Computed values

1. Ba2NbO6Ru (P4/mmm), under biaxial strain of +3% in the (110) plane: DFT (LDA) net spin moment 0.08 μB per atom
2. Nb2Se5 (I4/mmm): DFT-r2SCAN average DOS within approximately ±0.2 eV of the Fermi level 0.502 states/eV per atom
3. FeMg3S8 (R-3), under biaxial strain of -1.5% in the (11-20) plane: DFT-PBEsol volume 16.5 Å3/atom
4. ordered Ba0.5Sr0.5TiO3 (Amm2), under biaxial strain of -2.4% in the (001) plane: DFT-PBEsol calculated minimum direct energy gap 2.241 eV; vs experiment: Ba0.5Sr0.5TiO3 (alloy, Pm-3m): smallest direct gap = 3.96 eV (film, optical transmittance)